Calculated properties

| Compound | Space group | System | expt. | Theory | Remark | Result |
|---|---|---|---|---|---|---|
| Li₃EuBi₂S₆ | No. 12 | - | - | HSE | - | formation energy from the elements -1.07 eV per atom |
| PtCuGa₄ | No. 123 | - | - | GGA-PBEsol | - | bulk modulus K 109 GPa |
| YLu₂F₃Br₆ | No. 12 | - | - | HSE06+D3(BJ) | - | average volume per atom 27.0 Å³ per atom |
| ZnCdAl₂As₂O₂ | No. 4 | - | - | GGA-PBEsol | - | electron effective mass m* 0.10 m0 |
| HgBe₄S₅ | No. 119 | - | - | HSE | - | elastic Debye temperature θ_D 467.1 K |
| TaSiP₂ | No. 38 | - | - | GGA-PBEsol | without LO-TO splitting | highest optical phonon frequency at Γ 463 cm-1 |
| RuPt₄ | No. 87 | - | - | PBEsol+DMFT | - | largest lasting magnetic moment of any d shell in the paramagnetic regime 0.356 μ_B; largest unscreened (instantaneous) d-shell local moment 1.639 μ_B; quasiparticle mass enhancement 1.125 |
| NaLi₂Ac₃Sb₃H₃ | No. 146 | - | - | GGA-PBEsol | - | bulk modulus K 56 GPa |
| TiNb₂Ni₂Ru | No. 139 | - | - | PET-OMat-S (machine-learned potential) | - | average volume per atom 14.6 Å³ per atom |
| ZrRuTe | F-43m | - | - | r²SCAN | - | length of lattice vector a 6.294 Å; mass density 8.521 g/cc; nearest-neighbor distance averaged over all atoms 2.725 Å |
| Co3Rh | Pm-3m | - | - | GGA-PBEsol | - | DOS within ~0.2 eV of E_F 1.373 states/eV per atom; mean Fermi speed 3.045 10⁵ m/s; spin polarization P close to the Fermi level -39.01 %; Hill shear modulus 111.6 GPa; E_Hill 287.4 GPa; C11 310.4 GPa |
| CaPdGaGe | No. 160 | - | - | SCAN+rVV10 | - | DOS within ~0.2 eV of E_F 0.424 states/eV per atom; mean Fermi speed 6.099 10⁵ m/s |
| ordered BaS₀.₂Se₀.₈ | No. 71 | - | - | r²SCAN | - | mass density 4.778 g/cc; nearest-neighbor distance averaged over all atoms 3.281 Å; length of lattice vector a 4.665 Å; unit cell dimension b 6.605 Å; lattice constant c 23.34 Å; mean distance d_avg of the 6 nearest atoms from the Ba site 3.301 Å |
| Y3FeZn2 | P4/mmm | - | - | HSE | doubtful: the cell isn't fully relaxed | DOS within ~0.2 eV of E_F 0.538 states/eV per atom; spin polarization P close to the Fermi level -10.71 %; C11 53.26 GPa; C12 79.64 GPa; C13 56.45 GPa; C33 81.75 GPa |
| WPt2Cu | Pmmm | - | - | r²SCAN | - | DOS within ~0.2 eV of E_F 0.633 states/eV per atom; mean Fermi speed 4.915 10⁵ m/s |
| In4SnGeS2 | I-4 | - | - | DFT-LDA | - | computed bandgap energy 0.00 eV |
| Sc₂GeO₄ | No. 166 | - | - | r2SCAN+D3(BJ) | - | DOS within ~0.2 eV of E_F 0.257 states/eV per atom |
| Co₂HfSi₂ | No. 139 | sheared by +3.6% between the [100] and [001] axes | - | LAK | - | computed bandgap energy 0.00 eV |
| InGa₃P₂Sb₂ | No. 156 | - | - | HSE | - | average volume per atom 25.9 Å³ per atom |
| TiIrSi | No. 189 | - | - | DFT-LDA | doubtful: it includes the strain energy of another functional's geometry | formation energy from the elements -0.98 eV per atom |
| HfSiO4 | I41/amd | +1.5% biaxial strain in the (001) plane | unstrained HfSiO4 (amorphous): band gap = 6.0 eV | r²SCAN | - | computed bandgap energy 5.86 eV |
| VIrPb | No. 216 | - | - | HSE | - | computed bandgap energy 1.32 eV |
| ScRhNiCd | No. 216 | - | - | r²SCAN | - | DOS within ~0.2 eV of E_F 0.573 states/eV per atom; mean Fermi speed 3.591 10⁵ m/s |
| NbIr₃ | No. 194 | - | - | GGA-PBEsol | without LO-TO splitting | highest optical phonon frequency at Γ 221 cm-1 |
| 2H-AuAlO2 | P63/mmc | - | - | r²SCAN | - | computed bandgap energy 0.99 eV |
| LaPd4Zn | F-43m | - | - | optB88-vdW | - | DOS within ~0.2 eV of E_F 0.416 states/eV per atom |
| In3YSb2S6 | Cm | - | - | MACE-MPA-0 (machine-learned potential) | without LO-TO splitting | highest optical phonon frequency at Γ 243 cm-1 |
| Cu2In4SbPTe4 | C222 | - | - | PET-MAD-S 1.6 (machine-learned potential) | - | lowest zone-center optical phonon frequency (negative if imaginary) 45.27 cm-1 |
| MgScTi₂N | No. 123 | - | - | optB88-vdW | - | computed bandgap energy 0.00 eV |
| BaAuSi₂P₃ | No. 11 | - | - | TASK | - | computed bandgap energy 1.51 eV |
| TaWSi₂C₄ | No. 156 | - | - | r²SCAN | - | formation energy from the elements 0.03 eV per atom |
| ilmenite-type ZnSiO3 | R-3 | at 2.5 GPa | ZnSiO3 (C2/c) at ambient pressure: volume = 11.05 Å³/atom (diffraction) | r²SCAN | - | average volume per atom 8.9 Å³ per atom |